DFT results

Y4SbBi3 in P2/c, #13, Se-for-Bi substitution (site 3 of 3), 1/12 substitution by PBEsol -> substitution energy -1.7 eV
WCo4Rh4 in Cm by PBEsol -> density of states within about 0.4 eV of the Fermi level 1.306 states/eV per atom, spin polarisation near the Fermi level -25.16 %, largest spin moment on one atom 1.365 μB
WAl12 in Im-3, #204, Si-for-W substitution, 1/4 substitution by r2SCAN -> density of states within about 0.4 eV of the Fermi level 0.308 states/eV per atom
Cd3Zn2S5 in C2, (100) surface, 17.9 Å film by PET-OMat-S+D3(BJ) (machine-learned potential) -> surface energy 1.0 J/m2
Sr5As3 in P6_3/mcm, #193 by r2SCAN+SOC -> density of states within about 0.4 eV of the Fermi level 0.246 states/eV per atom
Ca2SnO4 in Pbam, Zn substituting for Ca, 1 in 8 by PBEsol -> substitution energy 4.1 eV
SnGe5Si2 in P3m1, #156, As-for-Si substitution (site 4 of 4), 1/12 substitution by PBEsol -> density of states within about 0.4 eV of the Fermi level 0.174 states/eV per atom
Pd4Ga3Ge in R3, #146, Pb-for-Ga substitution, 1/12 substitution by HSE06 (remark: doubtful: it includes the strain energy of another functional's geometry) -> substitution energy 1.7 eV
Ni3InSn2 in P6/mmm, #191, Mg-for-In substitution, 1/6 substitution by BEEF-vdW -> substitution energy -0.1 eV
RbScO2 in I-42d, #122 by r2SCAN+D3(BJ) -> volume 19 Å³/atom [observed: RbScO2 (P63/mmc): volume 14.63 Å³/atom (diffraction)]
ScTe4 in P4/mcc, #124 by HSE06 -> density of states within about 0.2 eV of the Fermi level 0.291 states/eV per atom
Ba2MnB2O6(100) surface in C2/m, #12, 12.5-Å-thick slab by r2SCAN (remark: not the ground state) -> ionization potential 2.6 eV